- Co-Ni-Ag-Cu compound CoNiAgCu (#25): PET-OMat-S (machine-learned potential) softest optical mode frequency at q = 0 (negative if unstable) 92.89 cm^-1
- zinc silicide (Zn2Si) (#225): LDA (remark: without LO-TO splitting) ω_max(Γ) 259 cm^-1
- L12 CrPd3: r2SCAN (remark: not the ground state) calculated density 10.46 g/cm³, average distance from each atom to its closest neighbor 2.752 angstrom, unit cell dimension a 3.891 angstrom, average of the 12 shortest interatomic distances from the Cr site 2.752 angstrom
- hafnium silicide (Hf3Si) (#221): r2SCAN calculated density 12.17 g/cm³, average distance from each atom to its closest neighbor 3.007 angstrom, unit cell dimension a 4.252 angstrom, average of the 12 shortest interatomic distances from the Hf site 3.007 angstrom
- S2Se2SiSn (#5): PBEsol hole eff. mass (directional harmonic avg.) 0.629 m_0, Voigt–Reuss–Hill shear modulus 11.16 GPa, VRH-averaged elastic modulus E 27.70 GPa, ν_VRH 0.241, polycrystalline longitudinal sound velocity 2.910 km/s
- Cu2Co2PtNi (P4/mmm), -1% biaxial strain in the (001) plane: EAM (force field) cell volume per atom 11.8 A^3/atom
- magnesium zinc oxide (MgZn2O3) (#156), under an applied pressure of 5 GPa: rigid-ion Morse (force field) cell volume per atom 11.4 A^3/atom
- monoclinic HfO2 (P21/c), +1.5% shear strain between [100] and [010]: HSE06 calculated E_gap 5.69 eV [experimental value: unstrained HfO2 (monoclinic, P21/c): band gap 5.7 eV]
- NbPtIr4 (F-43m): r²SCAN-L cell volume per atom 16.0 A^3/atom
- ClIMg4N2 (#166): PBEsol (remark: without LO-TO splitting) ω_max(Γ) 531 cm^-1
- CaY2GeO6 (R-3): PET-OMat-S (machine-learned potential) softest optical mode frequency at q = 0 (negative if unstable) 154.6 cm^-1
- CsRbH2S2 (Pm), +0.75% biaxial strain in the (100) plane: HSE06 (remark: doubtful: the differences between the cells may be largely numerical noise or rounding; without LO-TO splitting) ω_max(Γ) 2684 cm^-1
- LaC2 (I4/mmm), on the lattice of EuC2: PBEsol average distance from each atom to its closest neighbor 1.714 angstrom, average of the 10 shortest interatomic distances from the La site 2.728 angstrom
- BrCsF2 (#194): r2SCAN calculated density 3.345 g/cm³, average distance from each atom to its closest neighbor 2.234 angstrom, unit cell dimension a 4.957 angstrom, c 11.70 angstrom, average of the 6 shortest interatomic distances from the Cs site 3.016 angstrom
- Fe-Co-Pd compound Fe2Co3Pd (#99): SevenNet-0 (machine-learned potential) (remark: doubtful: it relaxed to a cell whose proportions differ from the given one's by over 8%) cell volume per atom 12.2 A^3/atom
- Li3MoO3F3 (R3), -1% biaxial strain in the (0001) plane: r²SCAN+SOC cell volume per atom 10.0 A^3/atom
- C3Ge2Si5 (#119): PBEsol bulk elastic modulus 144 GPa
- NaCa2SbO (P4/mmm): PBEsol hole eff. mass (directional harmonic avg.) 0.140 m_0, Voigt–Reuss–Hill shear modulus 45.21 GPa, VRH-averaged elastic modulus E 107.3 GPa, C11 116.1 GPa, C12 37.15 GPa
- LiAl2TaO6 (Pnnm): DD-r²SCANH calculated E_gap 6.64 eV
- gallium telluride (Ga2Te3) (#109), biaxially strained by -0.75% in the (001) plane: PET-MAD-S 1.6 (machine-learned potential) total energy per atom referenced to zero strain 0.754 meV/atom, average in-plane stress (σxx + σyy)/2 (tensile > 0) -0.463 GPa
- Pb4SSe2Te (#160), under an applied pressure of 2 GPa: PBEsol calculated minimum vertical band gap 0.190 eV
- calcium gold phosphide (CaAuP) (#194): r2SCAN calculated density 7.131 g/cm³, average distance from each atom to its closest neighbor 2.695 angstrom, unit cell dimension a 4.264 angstrom, c 7.928 angstrom, average of the 3 shortest interatomic distances from the Au site 2.462 angstrom [experimental value: a = 4.245, c = 7.87 Å (diffraction)]
- BeMg2Zn2Te5 (R3m): PET-OMat-S (machine-learned potential) (remark: without LO-TO splitting) ω_max(Γ) 462 cm^-1
- Mg-Hf-Zr-Cu compound Mg2HfZrCu4 (#123): PBEsol C33 163.4 GPa, C44 72.78 GPa, ν_VRH 0.294, polycrystalline longitudinal sound velocity 4.941 km/s, transverse sound velocity vt of the polycrystalline aggregate 2.669 km/s, elastic Debye temperature θD 355.3 K
- Co4SiGe (Imma): HSE06 calculated E_gap 0.00 eV
- alpha-Ti, biaxially strained by +2.4% in the (10-10) plane: r2SCAN cell volume per atom 17.8 A^3/atom [experimental value: unstrained Ti (P63/mmc): volume 17.66 Å³/atom (diffraction)]
- silver aluminum sulfide (AgAlS2) (#166), biaxially strained by +1% in the (0001) plane: rev-vdW-DF2 cell volume per atom 20.0 A^3/atom [experimental value: unstrained AgAlS2 (P3m1): volume 18.14 Å³/atom (diffraction)]
- GeO8Zr3 (#121), biaxially strained by -1% in the (110) plane: r2SCAN cell volume per atom 10.9 A^3/atom [experimental value: unstrained GeO8Zr3 (I-42m): volume 10.91 Å³/atom (diffraction)]
- Hf-Au-Co-Zn compound HfAuCoZn (#216): SCAN (remark: not the ground state) average DOS within approximately ±0.2 eV of the Fermi level 0.246 states/eV per atom, average Fermi velocity 5.965 10⁵ m/s, spin polarization ratio near the Fermi energy 49.92 %, maximum site-projected spin moment 1.753 Bohr magnetons
- magnesium indium selenide (MgIn2Se4) (#121), +1.6% biaxial strain parallel to (110), zero out-of-plane strain: PBEsol total energy per atom referenced to zero strain 3.163 meV/atom, average in-plane stress (σxx + σyy)/2 (tensile > 0) 1.099 GPa
- Ag2AcScSe4 (P2/m): WC (remark: doubtful) electron band mass 0.54 m_0
- Sb4AsPS4 (Cm): rVV10 formation energy from the elements -0.26 eV atom⁻¹